First-principles data

1. WTi2SiC4 (P3m1), Cr substituting for W, 1 in 4: r2SCAN meta-GGA (remark: doubtful: the average over energy may be far from the value at the Fermi level itself, and can even change the other way) DOS near EF (about ±0.4 eV) 0.246 states/eV per atom, spin polarization near the Fermi level -7.76 %
2. K2TiRuO6 (Fm-3m), neutral B interstitial, periodic cell with 40 atoms: GGA-PBEsol DOS near EF (about ±0.4 eV) 0.419 states/eV per atom
3. Mn2FeCo (I4/mmm), Zn-on-Mn substitution, substituted fraction x = 1/16: N12 (remark: doubtful) DOS near EF (about ±0.4 eV) 1.113 states/eV per atom, spin polarization near the Fermi level -8.63 %, total magnetic moment per cell 7.937 μ_B, maximum spin magnetic moment on a single atom 1.978 μ_B
4. YMn6Sn6 (P6/mmm): r2SCAN meta-GGA DOS near EF (about ±0.4 eV) 0.647 states/eV per atom, spin polarization near the Fermi level -42.72 %, maximum spin magnetic moment on a single atom 3.817 μ_B; vs lab value: ordered moment 2.26 μB (single crystal, for Mn, 3 K, saturation magnetization per Mn)
5. ZrNbSe2Te2 (P2/m): HSE12 DOS near EF (about ±0.4 eV) 0.381 states/eV per atom
6. La4Ni3O8 (I4/mmm): SCAN+rVV10 DOS near EF (about ±0.4 eV) 0.229 states/eV per atom
7. YNi5B2 (Immm), Hf substituting for Y, 1 in 4: r2SCAN+SOC DOS near EF (about ±0.4 eV) 0.505 states/eV per atom
8. Hf4ZnN3 (P63/mmc): BEEF-vdW DOS near EF (about ±0.4 eV) 0.350 states/eV per atom
9. PdCu6Zn (P-6m2): r2SCAN+rVV10 DOS near EF (about ±0.4 eV) 0.315 states/eV per atom
10. Ga2Al4N5As (Cm), O-on-N substitution (site 2 of 5), substituted fraction x = 1/10: HSEsol DOS near EF (about ±0.4 eV) 0.085 states/eV per atom
11. Ta3W2Mo (Pm): HSEsol DOS near EF (about ±0.4 eV) 0.636 states/eV per atom
12. TaSnPt2Se8 (Pm), neutral Ta-on-Pt antisite (site 1 of 2), periodic cell with 24 atoms: HSE03 DOS near EF (about ±0.4 eV) 0.253 states/eV per atom
13. La5Ni2Sb (Fmmm): GGA-PBEsol DOS near EF (about ±0.4 eV) 1.271 states/eV per atom
14. Pt4GaSn (P4/mmm): SCAN+rVV10 DOS near EF (about ±0.4 eV) 0.322 states/eV per atom
15. Ba2AgCu (Pmc21): HSE06 hybrid DFT DOS near EF (about ±0.4 eV) 0.584 states/eV per atom
16. ZrTaO4 (P-1), Ti-on-Zr substitution, substituted fraction x = 1/6: r2SCAN meta-GGA (remark: doubtful) DOS near EF (about ±0.4 eV) 0.367 states/eV per atom, total magnetic moment per cell 0.630 μ_B, maximum spin magnetic moment on a single atom 0.918 μ_B
17. Rh2Pt3 (I4/mmm), neutral Pt vacancy defect (next to 4 Pt and 8 Rh), periodic cell with 45 atoms: r2SCAN meta-GGA DOS near EF (about ±0.4 eV) 1.459 states/eV per atom
18. Y5Rh2Au (Fmmm), Pd substituting for Au, 1 in 4: r2SCAN+SOC DOS near EF (about ±0.4 eV) 0.808 states/eV per atom
19. SrMgPdSi2 (I-4m2): TM DOS near EF (about ±0.4 eV) 0.352 states/eV per atom
20. YLu7N4Bi4 (I-42m): r2SCAN meta-GGA DOS near EF (about ±0.4 eV) 0.084 states/eV per atom, E_mix (ref. Y2NBi and Lu2NBi, both P4/nmm) 8.981 meV per atom
21. KRuTeO6 (P312), neutral native K interstitial, periodic cell with 27 atoms: GGA-PBEsol (remark: not the ground state) DOS near EF (about ±0.4 eV) 0.251 states/eV per atom, spin polarization near the Fermi level -9.50 %, total magnetic moment per cell 7.999 μ_B, maximum spin magnetic moment on a single atom 1.495 μ_B
22. Hf3Zr3CN3 (P1), neutral Hf-on-Zr antisite (next to 2 C and 4 N), periodic cell with 30 atoms: r2SCAN meta-GGA DOS near EF (about ±0.4 eV) 0.502 states/eV per atom
23. Y2Ni4AuAs3 (P-4m2), neutral Y vacancy defect, periodic cell with 30 atoms: HSE06 hybrid DFT DOS near EF (about ±0.4 eV) 0.409 states/eV per atom
24. TaNb2AlB8 (P6/mmm), Ti-on-Ta substitution, substituted fraction x = 1/4: BEEF-vdW DOS near EF (about ±0.4 eV) 0.255 states/eV per atom